Crystal; Space group; Functional; Remark; Heat of formation [eV per atom]; experiment
Ga5AlP4Sb2; P3m1; PBEsol; -; -0.25; -
In2B2P3As; P3m1; OFR2; doubtful: it includes the strain energy of another functional's geometry; 0.04; -
Zr3Ir2RhIn3; P-62m; HSE06; -; -0.84; -
Li5RhO4; C2/m; r2SCAN; -; -1.78; -
V2Cr3Ru; R-3m; r2SCAN; -; 0.19; -
CrMn2Pd; Fm-3m; PBEsol; doubtful; 0.12; -
HfZr2Mg3; I4/mmm; PET-OMAD-S (machine-learned potential); -; 0.15; -
Sn3ZrS4Se4; P2/m; rev-vdW-DF2; -; -0.66; -
SrBi2PbO6; R3; SevenNet-0 (machine-learned potential); -; -1.49; -
ZrTiPt10; C2/m; AM05; doubtful: it includes the strain energy of another functional's geometry; -0.65; -
Cd3AsCl3; Pm; HSE06; -; -0.86; -
BaReF6; R-3m; PBEsol; -; -2.78; -
MnCo2Al; P42/mmc; r2SCAN; -; -0.35; MnCo2Al (alloy, Pm-3m): formation enthalpy = -110.4 kJ/mol (298 K, high-temperature direct synthesis calorimetry)
Ti4Mn3Pd; P4/mmm; OFR2; doubtful: it includes the strain energy of another functional's geometry; -0.36; -
HfPdMn; I4mm; TM; doubtful: it includes the strain energy of another functional's geometry; -0.32; -
Pb2NbO4; I4/mmm; WC; doubtful: it includes the strain energy of another functional's geometry; -1.73; -
AgAuS2; C2/m; r2SCAN+rVV10; -; -0.16; -
Co5Ni3Pd2; Amm2; OFR2; doubtful: it includes the strain energy of another functional's geometry; 0.07; -
YRu3AlSb; P-6m2; AM05; doubtful: it includes the strain energy of another functional's geometry; -0.26; -
V5RhCd2; P-4m2; PBEsol; -; 0.16; -
TiNi5As; P4/mmm; optPBE-vdW; doubtful: it includes the strain energy of another functional's geometry; -0.32; -
Co2PtNi2Al5; Amm2; vdW-DF-cx; doubtful: it includes the strain energy of another functional's geometry; -0.67; -
Sc3Pd2In4; P-6; rMS-RPBEl; -; -0.72; -
RbKP6; P4/mcc; HSE06; -; 0.12; -
CdAlNO; Pmc21; LAK; doubtful: it includes the strain energy of another functional's geometry; -1.53; -
NaAu2As; Cmcm; PET-MAD-S 1.6+D3(BJ) (machine-learned potential); -; -0.29; -
Sc2Si2O7; P21/c; vdW-DF-cx; doubtful: it includes the strain energy of another functional's geometry; -3.31; -
V3Ru4Zn; R-3m; N12; -; -0.27; -
LuZr4TiGe4; P4/m; r2SCAN; -; -0.82; -
CsInTe; Cmcm; PET-OMat-S (machine-learned potential); -; -0.70; -
WS3; P-421m; LDA; doubtful: it includes the strain energy of another functional's geometry; -0.19; -
Al8N3As4Sb; P3m1; PBEsol; -; -0.36; -